First-principles data

Task: estimate the DFT (r2SCAN) result for Ni6RhFe in Fmmm.
Answer: net spin moment 1.03 μB/atom

Q: What does SevenNet-0 (machine-learned potential) give for CsBe4As3 in P4/mmm?
A: The formation energy per atom is -0.30 eV atom⁻¹.

Task: estimate the PET-OMAD-S (machine-learned potential) result for cubic GeS in Fm-3m (remark: doubtful: it includes the strain energy of another functional's geometry).
Answer: formation energy per atom -0.28 eV atom⁻¹
Experimentally, GeS (orthorhombic, Pnma) has a formation enthalpy of -69 kJ/mol.

Task: estimate the DFT (PBEsol) result for PbHf3O in Cmcm (-1% biaxial strain in the (010) plane) (remark: doubtful).
Answer: elastic strain energy 1.466 meV atom⁻¹

Task: estimate the DFT (r2SCAN) result for α-Ta2C in P-3m1 (+3% biaxial strain in the (11-20) plane).
Answer: volume per atom 14.4 Å³/atom
As measured, unstrained Ta2C (P-3m1) has a volume of 13.77 Å³/atom (293 K, diffraction).

Task: estimate the hybrid DFT (HSE06) result for Ir2Nb in Cmcm (on the lattice of CrIr2).
Answer: computed bandgap energy 0.00 eV

Task: estimate the DFT (PBEsol) result for PbUBa2O6 in Fm-3m.
Answer: reciprocal of the direction-averaged inverse hole effective mass 1.988 m_e

Q: What does r2SCAN+rVV10 give for GaCl2 in Cm?
A: The computed bandgap energy is 3.94 eV.

Q: What does DFT (LDA) give for Cu2NiO2 in C2/c (spins up-up-down-down)?
A: The largest local magnetic moment (spin contribution) is 1.206 μ_B and the magnetic energy difference E − E(FM start) is 30.04 meV per Ni atom.

Task: estimate the SevenNet-0 (machine-learned potential) result for MgCdHg2Se4 in I-42m.
Answer: bulk elastic modulus 44 GPa

Task: estimate the SCAN+rVV10 result for Ir3Co in Pm-3m.
Answer: density of states within about 0.2 eV of the Fermi energy 1.221 states/eV per atom and Fermi-surface average of vF 4.461 10⁵ m/s

Task: estimate the PET-OMAD-S (machine-learned potential) result for HgZn3Se3Te in R3m.
Answer: formation energy per atom -0.47 eV atom⁻¹

Task: estimate the hybrid DFT (HSE06) result for ordered Ge1.5Si1.5N4 in C2 (on the lattice of Sn3Si3N8) (remark: doubtful).
Answer: reciprocal of the direction-averaged inverse hole effective mass 1.412 m_e

Q: What does MACE-MPA-0 (machine-learned potential) give for CdAg2GeTe3Se in Cm?
A: The volume per atom is 31.9 Å³/atom.

Q: What does LDA+SOC give for Rh2NpGe2 in I4/mmm?
A: The net spin moment is 0.67 μB/atom.

Q: What does DFT (r2SCAN) give for an ultrathin sheet of CrOCl?
A: The conduction band minimum below the vacuum level is 4.97 eV.

Task: estimate the SevenNet-0 (machine-learned potential) result for Cd2Sn2S3Te in Cm (remark: without LO-TO splitting).
Answer: top zone-centre optical mode 237 cm^-1

Task: estimate the HSE03 result for PdMnLa4N4 in Cmmm.
Answer: net spin moment 0.38 μB/atom

Q: What does SevenNet-l3i5 (machine-learned potential) give for Al4Co5Ti in P4/mmm (remark: without LO-TO splitting)?
A: The top zone-centre optical mode is 348 cm^-1.

Task: estimate the MACE-MPA-0 (machine-learned potential) result for In4Co6PdAu in P3m1.
Answer: formation energy per atom 0.16 eV atom⁻¹

Task: estimate the hybrid DFT (HSE06) result for InBN2 in R3m.
Answer: electron effective mass 0.24 m_e

Q: What does hybrid DFT (HSE06) give for elpasolite YbNaCs2F6?
A: The electron effective mass is 0.45 m_e.

Q: What does DFT (r2SCAN) give for SnIn7Ir4Rh2 in Pm?
A: The density of states within about 0.4 eV of the Fermi energy is 0.570 states/eV per atom.

Task: estimate the hybrid DFT (HSE06) result for HfSn3S3Se5 in P3m1 (+1% biaxial strain in the (0001) plane).
Answer: computed minimum vertical band gap 1.730 eV and median energy of optical excitations 5.262 eV

Task: estimate the hybrid DFT (HSE06) result for BN in Fmm2.
Answer: computed bandgap energy 4.75 eV
In the lab, BN (hexagonal, P63/mmc) shows a band gap of 6.0 eV.

Task: estimate the r2SCAN+rVV10 result for ordered WSe0.75Te1.25 in Cm.
Answer: electron effective mass 0.50 m_e

Task: estimate the rev-vdW-DF2 result for HfAg2Cl6 in R-3 (remark: without LO-TO splitting).
Answer: top zone-centre optical mode 326 cm^-1

Q: What does DFT (PBEsol) give for CrTa3Zr2 in R-3m (-1.2% uniaxial strain along [1-100])?
A: The density of states within about 0.2 eV of the Fermi energy is 1.544 states/eV per atom, the elastic strain energy is 1.294 meV atom⁻¹ and the σ (uniaxial, tension positive) is -1.586 GPa.

Q: What does hybrid DFT (HSE06) give for SnSi4O9 in C2?
A: The formation energy per atom is -2.56 eV atom⁻¹.

Task: estimate the PET-OMat-S (machine-learned potential) result for SnHgCu2Te4 in I-42m (-2.4% uniaxial strain along [001]).
Answer: elastic strain energy 1.498 meV atom⁻¹ and σ (uniaxial, tension positive) -0.626 GPa

Task: estimate the hybrid DFT (HSE06) result for Mn2CdMgTe4 in R3m (remark: not the ground state).
Answer: bulk elastic modulus 39 GPa

Task: estimate the optB86b-vdW result for Zn2BeMg2Te5 in I-4m2.
Answer: computed minimum vertical band gap 1.797 eV